When PtCo (P4/mmm) is measured, the ordered moment is 1.7 μB (for Co, on a powder). With PBEsol, we obtain for L11 PtCo in R-3m a near-Fermi-level density of states (DOS, window half-width ≈ 0.2 eV) of 1.030 states/eV per atom, a mean carrier speed at the Fermi energy of 4.026 10⁵ m/s, a spin polarization near E<sub>F</sub> of -64.71 % and a largest atomic spin magnetic moment of 1.853 μ_B.
With PET-OMat-S (machine-learned potential), we obtain for Al5InN4As2 in Cm a θ<sub>D</sub> from the mean sound velocity of 439.0 K.
Calculations on Co4GeSi3 in R3 (+0.75% shear strain between [0001] and [11-20]) with GFN1-xTB (tight binding) yield a total energy per atom referenced to zero strain of 0.170 meV atom⁻¹ and a shearing stress (τ) of 0.625 GPa.
With PBE, we obtain for Mn<sub>3</sub>Co<sub>3</sub>Sn<sub>2</sub> in P-4m2, tetragonal a magnetic moment of 1.54 μ_B/atom.
With rev-vdW-DF2, we obtain for GeSnO<sub>2</sub> in Pma2, orthorhombic a calculated minimum direct energy gap of 2.223 eV.
Calculations on AuBi<sub>4</sub> in Ccce, orthorhombic (fixed AuSn<sub>4</sub> cell) with r2SCAN (remark: doubtful) yield a near-Fermi-level density of states (DOS, window half-width ≈ 0.2 eV) of 0.461 states/eV per atom.
Calculations on Li<sub>2</sub>PbGeTe<sub>4</sub> in I-4, tetragonal with HSE06@PBE yield a calculated minimum direct energy gap of 1.111 eV.
With LAK, we obtain for YGaAl<sub>2</sub>N<sub>4</sub> in Cm, monoclinic an electron effective mass of 0.27 m_0.
Experiment gives unstrained ZnS (zinc blende, F-43m) a band gap of 3.7 eV. With GW (G0W0@PBE), we obtain for zinc-blende ZnS in F-43m (-0.8% uniaxial strain along [001]) a calculated energy gap of 3.11 eV.
Calculations on Ba3Hg3As2P in P-6 with LDA yield a calculated energy gap of 0.00 eV.
With LAK, we obtain for GeSi<sub>2</sub>O<sub>6</sub> in C222, orthorhombic (remark: doubtful) a hole eff. mass (directional harmonic avg.) of 2.857 m_0.
Calculations on MgCdZnO3 in P3m1 with CHGNet 0.3.0 (machine-learned potential) yield a lowest zone-center optical phonon frequency (negative if imaginary) of 37.52 cm^-1.